DFT results

## Al1 In4 N3 Sb2 [Cm]
hybrid DFT (HSE06) results
calculated VBM–CBM gap: 0.00 eV

## C1 Ga1 Nb1 Zr1 [P-3m1]
DFT (r2SCAN) results
calculated VBM–CBM gap: 0.00 eV

## Cs1 In2 Rb1 Se4 [P-6m2]
hybrid DFT (HSE06) results
calculated VBM–CBM gap: 1.94 eV

## Cu2 Pb3 Se2 Te3 [R3m]
hybrid DFT (HSE06) results
calculated VBM–CBM gap: 0.00 eV

## Mg1 Se1 Te1 Zn1 [R3m], (0001) in-plane biaxial strain of +1.6%
DFT (r2SCAN) results
calculated VBM–CBM gap: 2.14 eV

## Nb1 Ta1 Zn2 [P4/mmm]
DFT-PBEsol results
calculated VBM–CBM gap: 0.00 eV

## Pd5 Sr1 [P6/mmm]
hybrid DFT (HSE06) results
calculated VBM–CBM gap: 0.00 eV

## Na2 O5 Sn2 [C2/m]
PBE0 results
calculated VBM–CBM gap: 3.53 eV

## Lu1 Pd2 Sb2 Zr1 [P-3m1]
DFT (r2SCAN) results
calculated VBM–CBM gap: 0.00 eV

## Ag2 Cu3 Ni1 [P-3m1]
OFR2 results
calculated VBM–CBM gap: 0.00 eV

## Ag2 Hg1 S3 Sn1 Te1 [Cm]
hybrid DFT (HSE06) results
calculated VBM–CBM gap: 0.67 eV

## In2 N1 Sc4 [I4/mmm]
DFT (LDA) results
calculated VBM–CBM gap: 0.00 eV

## montroydite (mercuric oxide) [Pnma], (001) in-plane biaxial strain of +2%
DFT (LDA) results
calculated VBM–CBM gap: 1.06 eV
experiment: unstrained HgO (Pnma): band gap 2.19 eV (powder, photoconductivity)

## L12 Fe3Ge
DFT (LDA) results
calculated VBM–CBM gap: 0.00 eV

## Ta (tantalum) [Im-3m]
HISS+SOC results
calculated VBM–CBM gap: 0.00 eV
experiment: band gap 0 eV (a metal, no gap)

## Mo2 Nb1 [Cmcm]
r²SCAN+rVV10 results
calculated VBM–CBM gap: 0.00 eV